C20H20F6O4PS12 (P-1): calculated and measured properties

Volume: measured: 12.20 Å³/atom (293 K, diffraction) | calculated: r2SCAN+D3(BJ) 11.7 Å³/atom; HSE06+D3(BJ) 11.69 Å³/atom; r2SCAN+D4 11.79 Å³/atom; r2SCAN+rVV10 11.58 Å³/atom; vdW-DF2 12.5 Å³/atom; BEEF-vdW 13.36 Å³/atom; rVV10 11.74 Å³/atom